Calculated properties

Formula & Space group & Case & experiment & Method & Result \\
\hline
Zr$_{3}$CN$_{2}$ & P$\bar{3}$m1, No. 164 & uniaxially strained by +2.25% along [1$\bar{1}$00] & - & DFT-PBEsol & lattice constant a 3.303 Å; lattice constant c 7.892 Å; density 7.081 g/cm³; mean distance to the nearest neighbour 2.284 Å; shortest distance from Zr to its first shell of neighbours 2.273 Å; longest distance from Zr to its first shell of neighbours 2.358 Å \\
PbCd$_{4}$SeTe$_{4}$ & R3m, No. 160 & - & - & DFT-PBEsol & lattice constant a 4.544 Å; lattice constant c 58.75 Å; density 5.909 g/cm³; mean distance to the nearest neighbour 2.788 Å \\
NiAs-type platinum monobismuthide & P6$_{3}$/mmc, No. 194 & at a pressure of 1.5 GPa & PtBi (NiAs type, P63/mmc) at ambient pressure: a = 4.315, c = 5.49 Å & DFT-PBEsol & lattice constant a 4.346 Å; lattice constant c 5.470 Å; density 15.00 g/cm³; mean distance to the nearest neighbour 2.796 Å; shortest distance from Bi to its first shell of neighbours 2.857 Å; longest distance from Bi to its first shell of neighbours 2.857 Å \\
Fe3N & P6322 & - & a = 4.716, c = 4.394 Å (diffraction), density = 7.353 g/cm³ (X-ray density) & DFT-PBEsol & lattice constant a 4.578 Å; lattice constant c 4.264 Å; density 7.790 g/cm³; mean distance to the nearest neighbour 1.877 Å; shortest distance from Fe to its first shell of neighbours 1.877 Å; longest distance from Fe to its first shell of neighbours 1.877 Å \\
MgZnSi$_{2}$N$_{4}$ & P2$_{1}$, No. 4 & uniaxially strained by +1.6% along [100] & - & DFT-PBEsol & lattice constant a 5.337 Å; lattice constant b 5.012 Å; lattice constant c 6.309 Å; density 3.973 g/cm³; mean distance to the nearest neighbour 1.824 Å; shortest distance from Mg to its first shell of neighbours 2.056 Å \\
barium lead tin oxide (BaPb$_{2}$Sn$_{3}$O$_{9}$) & P4/mmm, No. 123 & ε$_{biax}$ = +1% in the (001) plane & - & DFT-PBE & lattice constant a 4.190 Å; lattice constant c 12.35 Å; density 8.053 g/cm³; mean distance to the nearest neighbour 2.245 Å; shortest distance from Sn to its first shell of neighbours 2.043 Å; longest distance from Sn to its first shell of neighbours 2.095 Å \\
In2GaAlAs4 & Pmm2 & +1.5% biaxial strain in the (100) plane & - & DFT-PBE & lattice constant a 4.174 Å; lattice constant b 4.278 Å; lattice constant c 12.13 Å; density 4.800 g/cm³; mean distance to the nearest neighbour 2.578 Å; shortest distance from In to its first shell of neighbours 2.661 Å \\
Sc2RuBiO6 & R3 & -1.5% biaxial strain in the (0001) plane & - & DFT-PBE & lattice constant a 5.396 Å; lattice constant c 15.06 Å; density 6.507 g/cm³; mean distance to the nearest neighbour 2.071 Å; shortest distance from Sc to its first shell of neighbours 2.039 Å; longest distance from Sc to its first shell of neighbours 2.282 Å \\
Ba$_{2}$FeB$_{2}$O$_{6}$ & P2$_{1}$/c, No. 14 & - & - & PBE+U & lattice constant a 6.078 Å; lattice constant b 9.169 Å; lattice constant c 6.461 Å; β of the conventional cell 116.6 ° \\
manganese zinc silicide (Mn$_{3}$Zn$_{9}$Si) & P6$_{3}$/mmc, No. 194 & - & - & DFT-PBE & lattice constant a 7.739 Å; lattice constant c 7.226 Å \\
beta-molybdenum digermanide & I4/mmm, No. 139 & ε$_{biax}$ = -1% in the (001) plane & unstrained MoGe2 (β, I4/mmm): a = 3.313, c = 8.195 Å (X-ray diffraction); unstrained MoGe2 (β, MoSi2 type, I4/mmm): density = 8.91 g/cm³ (X-ray) & DFT-PBEsol & lattice constant a 3.264 Å; lattice constant c 8.232 Å; density 9.136 g/cm³; mean distance to the nearest neighbour 2.666 Å; shortest distance from Ge to its first shell of neighbours 2.666 Å; longest distance from Ge to its first shell of neighbours 2.782 Å \\
cobalt tin hydride (CoSnH$_{3}$) & Cmcm, No. 63 & uniaxially strained by -1.5% along [001] & - & PBE+D3(BJ) & lattice constant a 3.253 Å; lattice constant b 13.18 Å; lattice constant c 4.612 Å; density 6.068 g/cm³; mean distance to the nearest neighbour 1.480 Å; shortest distance from Co to its first shell of neighbours 1.591 Å \\
B2La2Ni2Zn & C2/c & - & - & DFT-PBE & lattice constant a 16.43 Å; lattice constant b 5.919 Å; lattice constant c 10.25 Å; β of the conventional cell 115.2 ° \\
TaWSe$_{2}$Te$_{2}$ & P3m1, No. 156 & ε$_{biax}$ = +3% in the (0001) plane & - & rev-vdW-DF2 & lattice constant a 3.592 Å; lattice constant c 13.37 Å; density 8.650 g/cm³; mean distance to the nearest neighbour 2.665 Å; shortest distance from W to its first shell of neighbours 2.599 Å; longest distance from W to its first shell of neighbours 2.757 Å \\
Na$_{2}$BiSbO$_{6}$ & R3, No. 146 & ε$_{biax}$ = -1% in the (0001) plane & - & DFT-r2SCAN & lattice constant a 5.403 Å; lattice constant c 15.92 Å; density 5.851 g/cm³; mean distance to the nearest neighbour 2.070 Å; shortest distance from Bi to its first shell of neighbours 2.090 Å; longest distance from Bi to its first shell of neighbours 2.135 Å \\
GeSiO$_{4}$ & C2, No. 5 & uniaxially strained by -4.5% along [001] & - & DFT-PBE & lattice constant a 4.986 Å; lattice constant b 9.096 Å; lattice constant c 8.131 Å; density 2.967 g/cm³; mean distance to the nearest neighbour 1.651 Å; shortest distance from O to its first shell of neighbours 1.610 Å \\
cobalt nickel oxide (CoNiO$_{4}$) & - & 2D sheet, uniaxial strain of -2% parallel to the shortest primitive vector & - & DFT-PBEsol & lattice constant a 2.732 Å; lattice constant b 4.855 Å; mean distance to the nearest neighbour 1.845 Å; height between the outermost atoms 1.882 Å; shortest distance from Ni to its first shell of neighbours 1.850 Å; longest distance from Ni to its first shell of neighbours 1.865 Å \\
fcc cobalt & - & - & a = 3.561 Å (cubic), density = 8.8 g/cm³ (fcc, 298 K) & DFT-PBE & lattice constant a 3.528 Å; density 8.911 g/cm³; mean distance to the nearest neighbour 2.495 Å; shortest distance from Co to its first shell of neighbours 2.495 Å; longest distance from Co to its first shell of neighbours 2.495 Å \\
Cd$_{6}$S$_{3}$Se$_{2}$Te & P4/mmm, No. 123 & - & - & DFT-PBE & lattice constant a 4.034 Å; lattice constant c 17.10 Å; density 6.301 g/cm³; mean distance to the nearest neighbour 2.789 Å; shortest distance from S to its first shell of neighbours 2.792 Å; longest distance from S to its first shell of neighbours 2.960 Å \\
K2PtC2 & P-3m1 & - & a = 5.123 Å (298 K, neutron powder diffraction) & DFT-r2SCAN & lattice constant a 5.134 Å; lattice constant c 5.198 Å; density 4.161 g/cm³; mean distance to the nearest neighbour 2.103 Å; shortest distance from K to its first shell of neighbours 3.009 Å; longest distance from K to its first shell of neighbours 3.009 Å \\
Ti3Hf2C2N3 & I4/mmm & - & - & DFT-PBE & lattice constant a 3.155 Å; lattice constant c 21.89 Å; density 8.638 g/cm³; mean distance to the nearest neighbour 2.130 Å; shortest distance from C to its first shell of neighbours 2.160 Å; longest distance from C to its first shell of neighbours 2.384 Å \\
Pb2ZrHfO6 & Pmm2 & -2% biaxial strain in the (001) plane & - & DFT-r2SCAN & lattice constant a 4.042 Å; lattice constant b 8.088 Å; lattice constant c 4.338 Å; density 9.135 g/cm³; mean distance to the nearest neighbour 2.114 Å; shortest distance from Zr to its first shell of neighbours 1.969 Å \\
intermetallic Cu$_{4}$InAu$_{3}$Sn$_{4}$ & P4mm, No. 99 & ε$_{biax}$ = +0.8% in the (001) plane & - & DFT-PBE & lattice constant a 4.321 Å; lattice constant c 12.67 Å; density 10.07 g/cm³; mean distance to the nearest neighbour 2.733 Å; shortest distance from Au to its first shell of neighbours 2.697 Å; longest distance from Au to its first shell of neighbours 3.289 Å \\
SnSiO4 & Cmmm & - & - & DFT-PBE & lattice constant a 6.326 Å; lattice constant b 6.503 Å; lattice constant c 2.976 Å; density 5.719 g/cm³; mean distance to the nearest neighbour 1.853 Å; shortest distance from Sn to its first shell of neighbours 2.034 Å \\